{"compound": "Ca3BN3", "space_group": "P4/mmm", "system": "(110) surface, 5.1 Å film", "method": "DFT (PBE)", "surface energy [J/m²]": 0.6}
{"compound": "Co1 Cu1 Si2(010)", "space_group": "Pmc21", "system": "slab thickness = 11.3 Å", "method": "WC", "density of states within about 0.2 eV of the Fermi level [states/eV per atom]": 0.481}
{"compound": "C11b Hf2Cu", "system": "Sc_Hf center, 1 out of 18", "method": "SCAN", "density of states within about 0.4 eV of the Fermi level [states/eV per atom]": 0.578}
{"compound": "In1 N4 Sc1 Y2(11-20)", "space_group": "R3m", "system": "slab thickness = 5.0 Å", "method": "DFT (PBEsol)", "ionization potential [eV]": 3.6}
{"compound": "Cd1 Cs2 F4(001)", "space_group": "I4/mmm", "system": "slab thickness = 22.3 Å", "method": "PW91", "remark": "doubtful: it includes the strain energy of another functional's geometry", "surface energy [J/m²]": 0.1}
{"compound": "SiTe2", "space_group": "P-3m1", "system": "sheet, 5 layers", "method": "PBE+D3(BJ)", "density of states within about 0.2 eV of the Fermi level [states/eV per atom]": 0.472}
{"compound": "Bi1 Cu1 O1 Te1(100)", "space_group": "P4/nmm", "system": "slab thickness = 4.1 Å", "method": "r2SCAN meta-GGA", "electron affinity [eV]": 3.8}
{"compound": "Ge2 S1 Se1", "space_group": "Pmc21", "system": "two-dimensional structure, 2-layer slab", "method": "HSE06@PBE", "theoretical smallest direct gap [eV]": 1.662, "observed": "bulk Ge2 S1 Se1 (alloy, Pnma): smallest direct gap = 1.38 eV (polarised absorption and photoreflectance)"}
{"compound": "S2 Se4 Sn3", "space_group": "R3", "system": "two-dimensional structure, 1 ML", "method": "PBE+D3(BJ)", "cleavage energy [J/m²]": 0.3}
{"compound": "HfTiN", "space_group": "Cmmm", "system": "(010) surface, 3.7 Å film", "method": "AM05", "work function [eV]": 3.2}
{"compound": "ferroelectric lithium metaniobate(11-20)", "space_group": "R3c", "system": "slab thickness = 5.1 Å", "method": "HSE06@PBE", "ionization potential [eV]": 7.5}
{"compound": "1T-tantalum disulphide", "system": "two-dimensional structure, 1 ML", "method": "PET-OMat-S (machine-learned potential)", "remark": "doubtful: it includes the strain energy of another functional's geometry", "energy of formation [eV per atom]": -1.0}
{"compound": "NaMnP", "space_group": "P4/nmm", "system": "neutral O interstitial, 24-atom cell, from the pure elements", "method": "DFT (PBEsol)", "defect formation energy [eV]": -0.9}
{"compound": "hcp zirconium(11-20)", "system": "slab thickness = 4.8 Å", "method": "DFT (PBEsol)", "work function [eV]": 3.4, "observed": "Zr (P63/mmc): work function = 4.12 eV (thermionic emission)"}
{"compound": "Al1 In3 P4", "space_group": "P-4m2", "system": "P_In⁰ center (site 1 of 2), 32 atoms/cell", "method": "DFT (PBEsol)", "mean outward shift of the defect site's first shell of neighbours [Å]": -0.122, "largest shift of a host atom [Å]": 0.124}
{"compound": "dialuminum trisulfide (Al2S3)", "space_group": "Cc", "system": "Cl_S center (site 3 of 3), 1 out of 18", "method": "DFT (PBE)", "substitution energy [eV]": 1.2}
{"compound": "zinc-blende beryllium selenide", "method": "DFT (PBE)", "theoretical band gap [eV]": 2.6, "observed": "band gap = 4.0 eV"}
{"compound": "Mo1 W1", "space_group": "Cmmm", "method": "WC+SOC", "density of states within about 0.2 eV of the Fermi level [states/eV per atom]": 0.533, "mean Fermi velocity [10⁵ m/s]": 7.463}
{"compound": "As2 Ga3 P1", "space_group": "I-4m2", "system": "As_P⁰ center, 30 atoms/cell", "method": "r2SCAN meta-GGA", "mean outward shift of the defect site's first shell of neighbours [Å]": 0.064, "largest shift of a host atom [Å]": 0.064}
{"compound": "FeB-type titanium monosilicide", "space_group": "Pnma", "method": "DFT (PBE)", "lattice constant a [Å]": 6.535, "lattice constant b [Å]": 3.646, "lattice constant c [Å]": 5.006, "observed": "a = 6.55, b = 3.64, c = 4.99 Å (published cell of synthetic TiSi, on the paper's own axes)"}
{"compound": "Cd4 Se1 Te3", "space_group": "P-43m", "method": "DFT (PBEsol)", "lattice constant a [Å]": 6.394}
{"compound": "YVAl6", "space_group": "I4mm", "method": "DFT (PBEsol)", "lattice constant a [Å]": 3.994, "lattice constant c [Å]": 16.82, "density [g/cm³]": 3.734, "mean distance to the nearest neighbour [Å]": 2.754, "shortest distance between two atoms [Å]": 2.695}
{"compound": "1T-iridium ditelluride(10-10)", "system": "slab thickness = 10.2 Å", "method": "DFT (PBE)", "surface energy [J/m²]": 0.7}
{"compound": "Ba2 O6 Ti1 Zr1", "space_group": "Fm-3m", "system": "Sb_Zr center, 1 out of 4", "method": "PW91", "theoretical gap between filled and empty levels [eV]": 0.000}